{"formula": "RbAg2AuS2", "sg": "C2/m", "case": "+1.6% biaxial strain in the (010) plane", "xc": "PBEsol", "static dielectric constant ε_0": 9.3}
{"formula": "Al6MgCa2C6", "sg": "P-31m, #162", "xc": "PBEsol", "remark": "doubtful", "static dielectric constant ε_0": 23.5}
{"formula": "silicon dioxide (SiO2)", "sg": "P1, #1", "xc": "r2SCAN", "static dielectric constant ε_0": 3.3, "expt.": "SiO2 (amorphous): static permittivity 3.9 (298 K)"}
{"formula": "t-hafnium dioxide", "xc": "PBEsol", "remark": "doubtful: two programs disagree under PBEsol", "static dielectric constant ε_0": 82.1, "expt.": "HfO2 (phase not stated): static permittivity 25 (gate dielectric)"}
{"formula": "KFrCl2", "sg": "R-3m, #166", "xc": "r2SCAN", "static dielectric constant ε_0": 5.5}
{"formula": "TaLuN2O", "sg": "Ima2, #46", "xc": "r2SCAN", "static dielectric constant ε_0": 127.8}
{"formula": "Ba2SrCl6", "sg": "P-62m", "xc": "PBEsol", "static dielectric constant ε_0": 10.2}
{"formula": "UAg2O4", "sg": "I4/mmm, #139", "xc": "r2SCAN", "static dielectric constant ε_0": 29.8}
{"formula": "BeHgZn2S4", "sg": "R3m", "xc": "PBEsol", "remark": "doubtful", "static dielectric constant ε_0": 11.3}
{"formula": "MgCa3O4", "sg": "Cmmm, #65", "case": "+1.6% strain along [001], no Poisson relaxation", "xc": "r2SCAN+D3(BJ)", "static dielectric constant ε_0": 18.5, "expt.": "MgCa3O4 (alloy, Fm-3m): static permittivity 10 (film, 15 nm, capacitance-voltage)"}
{"formula": "AgLa3O6", "sg": "P2/m, #10", "xc": "r2SCAN", "static dielectric constant ε_0": 19.0}
{"formula": "CaCdOS", "sg": "P63mc", "case": "on the lattice of CaCdOSe", "xc": "r2SCAN", "static dielectric constant ε_0": 12.7}